Calculated properties

Task: estimate the PET-OMat-S (machine-learned potential) result for the (10-10) surface of wurtzite CdTe (3.9 Å slab).
Answer: surface formation energy 0.2 J m⁻²

Task: estimate the PBE result for the (1 1 0) surface of YSc₂In₂N₅ [I4mm, no. 107] (7.0 Å slab).
Answer: surface formation energy 0.8 J m⁻²

Q: What does PW91 give for a (111) thin film of LiAu₃ (~9 Å thick) (remark: doubtful)?
A: The electronic density of states near the Fermi level (within about 0.2 eV) is 0.302 states/eV per atom.

Q: What does HSE06@PBE give for a neutral vacant Br site (Va_{Br}) in rutile-type CaBr₂ (calculated in a cell of 24 atoms)?
A: The calculated largest gap near EF is 3.691 eV, the calculated HOMO-LUMO gap is 0.959 eV, the net spin magnetization integrated over the cell is 1 μ_B and the highest spin magnetic moment among all atomic sites is 0.034 μ_B.

Task: estimate the rev-vdW-DF2 result for the (1 1 0) surface of fluorite-type CoSi₂ (7.5 Å slab).
Answer: electronic density of states near the Fermi level (within about 0.2 eV) 0.633 states/eV per atom

Q: What does PET-MAD-S 1.6 (machine-learned potential) give for NbW₃C₄ [Pm-3m, no. 221]?
A: The bulk modulus B is 320 GPa.

Task: estimate the revPBE+D3 result for a Cd dopant on an In site (Cd_{In}) in In₄SbAs₃ [P-43m, no. 215] (6.25% Cd substitution).
Answer: calculated HOMO-LUMO gap 0.000 eV

Task: estimate the GLLB-SC result for ZrO₂ [P4₂/nmc, no. 137].
Answer: calculated band-gap energy 7.2 eV
As measured, it has a band gap of 5.8 eV (tetragonal).

Q: What does PBE give for Pb₃C₂Ge [P3m1, no. 156]?
A: The electronic density of states near the Fermi level (within about 0.2 eV) is 0.231 states/eV per atom.

Q: What does SCAN give for LaMn₂Ge₂ [I4/mmm, no. 139]?
A: The electronic density of states near the Fermi level (within about 0.4 eV) is 0.680 states/eV per atom, the spin polarization P close to the Fermi level is -23.25 % and the highest spin magnetic moment among all atomic sites is 3.540 μ_B.
Experimentally, it has an ordered moment of 3.13 μB (ThCr2Si2-type tetragonal, for Mn, 28 K, powder neutron diffraction).

Q: What does PBE give for a Zr dopant on a Hf site (Zr_{Hf}) (4-fold site) in Hf₃Ge₂ [P4/mbm, no. 127] (on 1 of 18 sublattice sites)?
A: The electronic density of states near the Fermi level (within about 0.4 eV) is 0.640 states/eV per atom.

Task: estimate the EAM (force field) result for the (1 0 0) surface of CoCu [C2/m, no. 12] (12.1 Å slab).
Answer: surface formation energy 1.7 J m⁻²

Q: What does PBEsol give for the (10-10) surface of wurtzite AlN [P6₃mc, no. 186] (8.1 Å slab)?
A: The electron affinity (EA) is 3.1 eV.
As measured, AlN (wurtzite, P63mc) has an electron affinity of 1.9 eV (298 K).

Task: estimate the PBE result for a Se dopant on a Cl site (Se_{Cl}) (site 1 of 2) in Na₄Cl₃Br [Immm, no. 71] (16.7% Se-doped, under -0.75% (100) epitaxial strain).
Answer: a-axis lattice constant 5.736 Å, b-axis lattice constant 5.900 Å, c 11.45 Å, average distance from the impurity site to the 6 nearest atoms 2.954 Å and relative change in volume per atom 1.637 %

Q: What does PBEsol give for Co₃NiGeSi₃ [Pm, no. 6]?
A: The heat of formation is -0.5 eV per atom.

Task: estimate the PBE+D3(BJ) result for a neutral W-on-Mo antisite defect (W_{Mo}) (site 3 of 3) in Mo₃WS₅Se₃ [P3m1, no. 156] (calculated in a cell of 36 atoms).
Answer: mean outward displacement of first-shell atoms from the defect site 0.002 Å and maximum host-atom displacement 0.005 Å

Task: estimate the PW91 result for the (11-20) surface of wurtzite BeO [P6₃mc, no. 186] (10.8 Å slab).
Answer: ionization energy 7.4 eV

Task: estimate the PBEsol result for Pd₃Pt₃Si₂Ge [Pm, no. 6].
Answer: volume per atom 14 Å^3/atom

Task: estimate the MACE-MPA-0+D3(BJ) (machine-learned potential) result for GeCr₂SiTe₆ [R3, no. 146].
Answer: softest optical mode frequency at q = 0 (negative if unstable) 64.63 cm-1

Task: estimate the PBE result for a neutral Hf-on-Zr antisite in HfTiZr2O8 [P-42m] (24-atom cell).
Answer: mean outward displacement of first-shell atoms from the defect site -0.014 Å and maximum host-atom displacement 0.019 Å

Task: estimate the PBE+D3 result for AlInN₂ [P4/mmm, no. 123].
Answer: volume per atom 11 Å^3/atom

Task: estimate the PET-OMat-S (machine-learned potential) result for SrCaSi [Pnma, no. 62].
Answer: volume per atom 30 Å^3/atom
Measurements on it find a volume of 30.63 Å³/atom (diffraction).

Task: estimate the PBE result for a Zr dopant on a Nb site (Zr_{Nb}) in TaNbCN [R3m, no. 160] (on 1 of 7 sublattice sites).
Answer: electronic density of states near the Fermi level (within about 0.4 eV) 0.317 states/eV per atom

Task: estimate the PBE result for Sn₂CGe [R3m, no. 160] (remark: doubtful: it includes the strain energy of another functional's geometry).
Answer: heat of formation 0.7 eV per atom